Simulation summary

Within r2SCAN+U, Zn2Co3FeO8 (R-3m) is found to have a net magnetic moment μ of 0.00 Bohr magnetons per atom.
ScHf2NbAu2 (P4/mmm, No. 123) was studied in r²SCAN, where its net magnetic moment μ equals 0.00 Bohr magnetons per atom.
Within HSE, Ba2ThO4 (I4/mmm) is found to have an atomic volume of 20.1 Å³/atom.
Within r2SCAN+U, NiCoAl2O6 (R3) is found to have a ΔE_f of -2.18 eV/atom.
Within r²SCAN, HoVO4 (I41/amd, No. 141) is found to have an atomic volume of 13.1 Å³/atom. Experimentally, it has a volume of 13.30 Å³/atom (diffraction).
antiperovskite Ca3GeN was studied in GGA-PBE, where its net magnetic moment μ equals 0.00 Bohr magnetons per atom.
Within r2SCAN+rVV10, CdPd2Te3 (P-3m1, No. 164) is found to have a density ρ of 8.10 g/cc, an energy relative to competing phases of 46 meV per atom, an atomisation energy per atom of 3.33 eV/atom and a density of states at the Fermi level of 0.17 per eV per atom.
Within r²SCAN, Na2LiNbO4 (P21, No. 4) is found to have a G-modulus of 17 GPa and a modulus of elasticity of 45 GPa.
Within HSE, Rb2CaO2 (Ibam, No. 72) is found to have a calculated smallest direct band-gap energy E_g,dir of 3.83 eV.
Within r²SCAN, TaW3SiP (C2) is found to have a net magnetic moment μ of 0.00 Bohr magnetons per atom.
CoF3 (I4/mcm) was studied in r2SCAN+U, where its density ρ equals 3.49 g/cc and its energy relative to competing phases equals 18 meV per atom. Experiment gives CoF3 (hexagonal, R-3c) a density of 3.88 g/cm³.
Within r²SCAN, ScNiPb (Pnma) is found to have a density ρ of 9.13 g/cc, an atomisation energy per atom of 4.23 eV/atom and a density of states at the Fermi level of 0.43 per eV per atom.
Within r2SCAN+U, LiV3O4 (I4/mmm, No. 139) (remark: the magnetic order is undecided) is found to have a maximum atomic magnetic moment μ_max of 1.97 μB, a J_s of 0.00 T, a modulus of the electron spin polarization P(E_F) of 0.0 % and an energy by which FM order is favored over the best competing order of -196 meV per magnetic atom.
C11b Ti2Pd was studied in r²SCAN, where its atomic volume equals 15.9 Å³/atom. In the lab, it shows a volume of 16.00 Å³/atom (diffraction).
CdFeF4 (I4/mcm, No. 140) (start: HSE06) was studied in DFT (HSE06), where its HSE06 starting-point band gap for G0W0 equals 2.47 eV.
MgCd2ZnPo4 (I-42m, No. 121) (start: HSE06) was studied in GW (G0W0@HSE06), where its calculated energy gap equals 0.97 eV.